DFT results

r2SCAN predicts that ZnFe4Nb (F-43m, cubic) has a reflectance dip wavelength of 440 nm and a reflectivity at the dip of 52 %. r2SCAN gives Y2Pt6Si (C2/m) an intensity reflection coefficient at 450 nm of 54 %, an intensity reflection coefficient at 550 nm of 55 %, an intensity reflection coefficient at 633 nm of 58 % and an intensity reflection coefficient at 650 nm of 59 %. r2SCAN+rVV10 gives Cu2HgI4 (P-42m) a volume of 32 Å³ per atom. In the lab, it shows a volume of 32.40 Å³/atom (diffraction). r2SCAN gives NiPt (Cmmm) a density of states at the Fermi level of 1.09 per eV per atom. r2SCAN gives Sn2Cu4Hf3 (P-62m, hexagonal) a G-modulus of 64.5 GPa, an elastic modulus of 167 GPa, a Poisson's ratio of 0.29, a ρ of 11 g/cm³, a K of 134 GPa and an elastic anisotropy (universal index) of 0.27. r2SCAN+rVV10 predicts that Cu4KRbP2 (I-4m2, tetragonal) has a density of states effective mass for electrons of 0.55 m₀, a N_c at room temperature of 1e+19 per cm³, a splitting between the lowest and second-lowest conduction bands of 0.09 eV, a hole effective mass of 0.54 m₀, a m*_DOS,h of 1.4 m₀ and a N_v at room temperature of 3.9e+19 per cm³. r2SCAN predicts that Zr4AlGeC2 (P-6m2) has a heat of formation of -0.8 eV per atom. HSE06 predicts that Mn8Ca5O13 (R3m, rhombohedral) has a calculated smallest valence-to-conduction band separation at the same k-point of 3.12 eV. HSE06 gives BaSrZr2O6 (Cmmm) a calculated smallest valence-to-conduction band separation at the same k-point of 4.97 eV and a calculated band gap including spin-orbit coupling of 4.67 eV. r2SCAN predicts that Pd5Y2Ge2 (P4/mmm, tetragonal) has a G-modulus of 47.6 GPa, an elastic modulus of 127 GPa, a Poisson's ratio of 0.34, a ρ of 8.92 g/cm³, a K of 130 GPa and an elastic anisotropy (universal index) of 0.33. r2SCAN gives Sn4Mg3Ca2 (Cmce, orthorhombic) a calculated band gap including spin-orbit coupling of 0.00 eV. r2SCAN gives Al2CuNi4 (P21/m, monoclinic) an unscreened Drude plasma energy of 4.48 eV, a lowest of the three principal unscreened plasma energies of 4.41 eV, a lowest plasmon excitation energy of 16.17 eV, a plasmonic FOM (−Re ε/Im ε) at 633 nm of 0.37, an α_s (opaque sample) of 36 % and a T_vis of a 10 nm film of 28 %.